At the DFT-PBE level, GeS2 [Fdd2] shows a volume of 29.4 Å³ per atom. In experiments on it, the volume is 24.82 Å³/atom (diffraction). At the PBE+D3(BJ) level, ordered Al0.625Ga0.375P0.875Sb0.125 [Cm] shows a volume of 21.5 Å³ per atom. At the DFT-PBEsol level, Al3SbAs2 [Cmc21] shows a volume of 24.9 Å³ per atom. At the DFT-PBE level, PdPt3 [Pm-3m] shows a volume of 15.5 Å³ per atom.